Simulation summary

Task: estimate the GGA-PBEsol result for Nb8Mo (I4/mmm, No. 139).
Answer: elastic constant C33 274.2 GPa, elastic constant C44 10.41 GPa, Poisson's ratio (Hill average) 0.438, longitudinal speed of sound in a polycrystal 4.976 km/s, transverse speed of sound in a polycrystal 1.650 km/s and elastic Debye temperature 216.4 K

Q: What does GGA-PBEsol give for the (1 0 0) surface plane of YPd3Au4 (I4/mmm, No. 139) (t_film = 4.1 Å)?
A: The surface energy is 1.4 J/m².

Q: What does r²SCAN give for BaCu3O4 (Pm-3n)?
A: The lattice constant a is 5.857 Å, the density is 6.480 g/cm³, the mean distance to the nearest neighbour is 2.129 Å and the mean distance from Cu to its 4 nearest neighbours is 2.071 Å.

Q: What does HISS give for an isolated sheet of AlB2N3?
A: The ionization potential is 6.6 eV.

Task: estimate the r²SCAN result for the (11-20) surface of Ca2NH (R-3m) (7.1 Å film).
Answer: ionization potential 2.9 eV

Task: estimate the r²SCAN result for the (1 1 0) surface plane of C49 HfGe2 (t_film = 11.0 Å).
Answer: work function 3.3 eV

Task: estimate the MS1 result for La2GaAl7 (P-4m2).
Answer: density of states within about 0.4 eV of the Fermi level 0.452 states/eV per atom

Q: What does r2SCAN+D3(BJ) give for an isolated sheet of ZrS2 (R-3m, No. 166) (3-layer slab)?
A: The hole mass (harmonic mean over directions) is 0.309 m_e.

Q: What does GGA-PBEsol give for Ti substituting for V (5-fold site) in Ba2V2O7 (P-1) (1 in 8) (remark: doubtful: this method may have relaxed the cell to another structure than the given one)?
A: The largest spin moment on one atom is 0.159 μB.

Q: What does HSE give for BaSr2Mg (C2/m)?
A: The density of states within about 0.4 eV of the Fermi level is 0.930 states/eV per atom.

Q: What does DFT-LDA give for the (001) surface of TiAs (P213) (12.5 Å film)?
A: The calculated band gap is 0.0 eV.
Experiment gives bulk TiAs (P63/mmc) a band gap of 0 eV (metallic, no gap).

Q: What does HSE give for the (0 0 1) surface plane of Pd5Te2 (C2/m, No. 12) (t_film = 11.8 Å)?
A: The calculated band gap is 0.0 eV.

Q: What does PBEsol+DMFT give for a (010) surface slab of ReFeP (approx. thickness 8 Å, Co instead of the outermost Fe)?
A: The largest lasting moment of a d shell in the paramagnet is 0.231 μB, the largest instantaneous moment of a d shell is 1.670 μB and the mass enhancement of the quasiparticles is 1.243.

Task: estimate the MS1 result for Mg4MnNi7 (C2221) (middle pair).
Answer: density of states within about 0.4 eV of the Fermi level 0.779 states/eV per atom and largest spin moment on one atom 3.509 μB

Task: estimate the r²SCAN result for ScCuB (Cmcm).
Answer: energy of formation -0.5 eV per atom

Q: What does optPBE-vdW give for CaMnF6 (C2/m, No. 12)?
A: The net moment is 0.4 μB per atom.

Q: What does GGA-PBEsol give for the (11-20) surface plane of Fe6Co (R-3, No. 148) (t_film = 15.7 Å)?
A: The density of states within about 0.2 eV of the Fermi level is 0.936 states/eV per atom, the spin polarisation near the Fermi level is 5.09 % and the largest spin moment on one atom is 2.741 μB.

Q: What does SevenNet-0 (machine-learned potential) give for FePt5 (P-62m, No. 189)?
A: The lowest optical phonon at the zone centre (negative if imaginary) is 54.44 cm⁻¹.

Q: What does r²SCAN give for LiAg2PSe4 (I-42m, No. 121) (remark: doubtful: two programs disagree under PBEsol)?
A: The hole mass (harmonic mean over directions) is 0.800 m_e.

Q: What does r²SCAN give for the (001) surface of lacunar spinel V4GeSe8 (F-43m) (15.1 Å film) (remark: doubtful: it includes the strain energy of another functional's geometry)?
A: The surface energy is 0.2 J/m².

Task: estimate the HSE result for RaIrPtSe6 (P312, No. 149).
Answer: density of states within about 0.4 eV of the Fermi level 0.547 states/eV per atom

Task: estimate the SevenNet-l3i5 (machine-learned potential) result for Ba3Nb2TiO9 (P-3m1, No. 164).
Answer: bulk modulus 154 GPa

Q: What does GGA-PBEsol give for In2CoNiSb2 (R3m)?
A: The energy of formation is -0.1 eV per atom.

Task: estimate the r²SCAN result for neutral Co on the Al site (Co(Al)) in Co4PtNiAl2 (C2/m, No. 12) (32-atom supercell, referenced to the pure elements) (remark: doubtful: it includes the strain energy of another functional's geometry).
Answer: defect formation energy 0.9 eV